PBE gives NbW in Cmmm a volume of 17 Å³/atom.

MACE-MPA-0 (machine-learned potential) predicts that Ta4VC5 in C2/m has a volume of 11 Å³/atom.

PBE gives CuInO2 in P3m1 (at 4 GPa) a volume of 14 Å³/atom. Experiment gives CuInO2 (R-3m) at ambient pressure a volume of 13.60 Å³/atom (diffraction).

PET-OMat-S (machine-learned potential) gives Pb2HfZrO6 in I4mm (-2% biaxial strain in the (110) plane) a volume of 14 Å³/atom.

PBE gives IrPdNi2Si4 in Pm a volume of 14 Å³/atom.

MACE-MPA-0 (machine-learned potential) predicts that WSiC2 in P63mc (-1% biaxial strain in the (0001) plane) has a volume of 11 Å³/atom.

PBEsol gives Na2SrGeS4 in I-42m (-1.5% uniaxial strain along [001]) a volume of 23 Å³/atom. In experiments on unstrained Na2SrGeS4 (R3c), the volume is 23.15 Å³/atom (296 K, diffraction).

CHGNet 0.3.0 (machine-learned potential) gives Cu2Nb2O7 in C2 a volume of 17 Å³/atom.

LDA predicts that Zr2Se3S in Cm (+0.5% biaxial strain in the (100) plane) has a volume of 23 Å³/atom.

PBEsol predicts that Hf2N2O in C2/c has a volume of 12 Å³/atom.

SevenNet-l3i5 (machine-learned potential) gives La2ScO2 in I4/mmm a volume of 28 Å³/atom.

PBEsol gives GeSn2N4 in Pm a volume of 15 Å³/atom.

r2SCAN+D3(BJ) predicts that AgAsSe2 in R-3m (at 1 GPa) has a volume of 21 Å³/atom. When AgAsSe2 (R-3m) at ambient pressure is measured, the volume is 22.54 Å³/atom (diffraction).

GFN1-xTB (tight binding) gives WMo2S6 in P3m1 (+1% uniaxial strain along [11-20]) (remark: doubtful: it relaxed to a cell whose proportions differ from the given one's by over 8%) a volume of 17 Å³/atom.

r²SCAN predicts that Cu3Sn4O12 in Im-3 has a volume of 12 Å³/atom.

LDA gives Hf2ZrSe6 in P-31m (at 6 GPa) a volume of 21 Å³/atom.

LAK gives Si in P6_3/mmc a volume of 13 Å³/atom. In experiments on Si (Fd-3m), the volume is 20.02 Å³/atom (298 K, diffraction).

PBEsol gives MnFe2Si in Fm-3m (-2.4% uniaxial strain along [111]) a volume of 10 Å³/atom. As measured, unstrained MnFe2Si (Fm-3m) has a volume of 10.92 Å³/atom (diffraction).

optB88-vdW predicts that CdI2-type HfSe2 (-1.5% biaxial strain in the (0001) plane) has a volume of 25 Å³/atom.

SevenNet-l3i5 (machine-learned potential) gives Ba3SrTa2O9 in P-3m1 (+1% biaxial strain in the (11-20) plane) a volume of 16 Å³/atom. Experiment gives unstrained Ba3SrTa2O9 (P63/mmc) a volume of 16.34 Å³/atom (diffraction).

Stillinger-Weber (force field) gives HgZnSSe in R3m a volume of 24 Å³/atom.

SevenNet-0 (machine-learned potential) gives WMoO6 in P4cc (at 5 GPa) a volume of 13 Å³/atom.

PET-OMAD-S (machine-learned potential) predicts that ringwoodite (Mg2SiO4) has a volume of 9 Å³/atom. In the lab, Mg2SiO4 (Fd-3m) shows a volume of 9.36 Å³/atom (diffraction).

PBE+U gives Ni7ZnO8 in Amm2 a volume of 11 Å³/atom.

CHGNet 0.3.0 (machine-learned potential) gives Fe5Co4Pd in P4/mmm a volume of 12 Å³/atom.

PET-OMat-S (machine-learned potential) gives FeCoNi in P3m1 a volume of 11 Å³/atom.

PET-OMAD-S (machine-learned potential) gives TiC in P6_3mc a volume of 12 Å³/atom. Experimentally, TiC (Fm-3m) has a volume of 10.13 Å³/atom (diffraction).

GFN1-xTB (tight binding) gives Sn2Ge3Si3 in Cm a volume of 25 Å³/atom.

PBE gives In2GaP3 in P3m1 (+2% biaxial strain in the (0001) plane) a volume of 25 Å³/atom.

PBEsol predicts that Cu2BiS3 in P2_1/c (+1.5% uniaxial strain along [100]) has a volume of 21 Å³/atom.

PBEsol predicts that MgBiVO5 in P21/c (+0.8% biaxial strain in the (001) plane) has a volume of 14 Å³/atom.

r²SCAN gives ThSbTe in P4/nmm a volume of 30 Å³/atom.